compound	symmetry	functional	volume [Å³ per atom]	experiment
TaC (tantalum monocarbide)	P63/mmc	r2SCAN+D3(BJ)-ATM	13.0	TaC (Fm-3m): volume = 11.04 Å³/atom (diffraction)
SiGe	P3m1	Tersoff (force field)	21.3	-